Simulation summary

According to r²SCAN, titanium incorporated on the aluminum sublattice (next to 8 Al and 3 Mn) in γ2-Mn5Al8 (1 out of 16) (remark: doubtful) has a unit cell dimension a of 12.79 Å, a cell length c of 7.929 Å, a mean dopant-site bond length (CN = 11) of 2.780 Å and a change in average atomic volume of 1.348 %.
Experimentally, Sr2CoO2Cl2 (I4/mmm) has a = 4.063, c = 15.125 Å (powder X-ray diffraction). According to r²SCAN, Sr2CoO2Cl2 (I4/mmm) has a unit cell dimension a of 4.036 Å and a cell length c of 15.26 Å.
According to r2SCAN+D3(BJ), TaW3S2Se6 (P-6m2) has a unit cell dimension a of 3.301 Å and a cell length c of 25.75 Å.
At the r²SCAN level, Rh substituting for Zr in ZrGeO4 (I41/a) (1 in 8) shows a unit cell dimension a of 4.862 Å, a cell length c of 10.63 Å and a change in average atomic volume of -0.095 %.
At the r²SCAN level, YZr2N3 (I4/mmm) shows a unit cell dimension a of 3.311 Å, a cell length c of 14.01 Å, a density of 6.774 g/cm³, a mean NN distance of 2.284 Å and a min. internuclear distance of 2.256 Å.
At the r²SCAN level, bismuth incorporated on the zirconium sublattice in ZrPdSi (Pnma) (1 out of 8) shows a unit cell dimension a of 6.663 Å, a length of lattice vector b of 3.953 Å, a cell length c of 7.657 Å, a mean dopant-site bond length (CN = 15) of 3.139 Å and a change in average atomic volume of 2.409 %.
At the r²SCAN level, hafnium incorporated on the calcium sublattice in Ba3CaAu (R-3m) (1 out of 7) shows a unit cell dimension a of 9.065 Å, a cell length c of 11.14 Å, a mean dopant-site bond length (CN = 12) of 4.341 Å and a change in average atomic volume of -1.933 %.
According to r²SCAN, In3AlP2Sb2 (Cmm2) has a unit cell dimension a of 8.611 Å, a length of lattice vector b of 8.687 Å and a cell length c of 6.138 Å.
According to r²SCAN, chlorine incorporated on the carbon sublattice in AlNbCN (P3m1) (1 out of 9) has a unit cell dimension a of 3.214 Å, a cell length c of 5.668 Å, a mean dopant-site bond length (CN = 4) of 2.394 Å and a change in average atomic volume of 1.000 %.
At the r²SCAN level, AuCoS2 (P2/c) shows a unit cell dimension a of 6.784 Å, a length of lattice vector b of 3.361 Å, a cell length c of 5.880 Å, a density of 8.003 g/cm³, a mean NN distance of 2.253 Å and a conventional unit-cell parameter β of 97.93 °.
At the r²SCAN level, tin incorporated on the silicon sublattice in Ba3SiI2 (Fddd) (1 out of 4) shows a unit cell dimension a of 10.17 Å, a length of lattice vector b of 14.26 Å, a cell length c of 30.01 Å, a mean dopant-site bond length (CN = 6) of 3.400 Å and a change in average atomic volume of 1.616 %.
At the HSE level, tin incorporated on the aluminum sublattice in H6AlO4I (C2/c) (1 out of 4) shows a unit cell dimension a of 9.692 Å, a length of lattice vector b of 14.52 Å, a cell length c of 5.373 Å, a mean dopant-site bond length (CN = 6) of 2.246 Å and a change in average atomic volume of 6.766 %.